Calculated properties

HISS run on rhombohedral TlUF6 in R-3, no. 148 finished: V/N = 19.1 Å³/atom
PET-OMat-S (machine-learned potential) run on trigonal In4Ga2N3As3 in P3m1, no. 156, +0.75% biaxial strain in the (0001) plane finished: V/N = 20.8 Å³/atom
N12 run on cubic Mn2CoAl in F-43m, no. 216 (remark: doubtful) finished: V/N = 11.1 Å³/atom
PBEsol+D3(BJ) run on trigonal Ca2Al2Se5 in P-3m1, no. 164 finished: V/N = 24.5 Å³/atom
DFT-r2SCAN run on hexagonal MoRuCo in P63/mmc, no. 194 finished: V/N = 13.0 Å³/atom
DFT-PBEsol run on tetragonal Sc2Ag5 in I4/mmm, no. 139 finished: V/N = 18.4 Å³/atom
SevenNet-l3i5 (machine-learned potential) run on TiTe3 in P4/mmm, -1% biaxial strain in the (110) plane finished: V/N = 27.0 Å³/atom
DFT-HSE06 run on rhombohedral LiH3N3C3O3Cl in R3m, no. 160 finished: V/N = 12.1 Å³/atom [measured: volume 11.57 Å³/atom (298 K, diffraction)]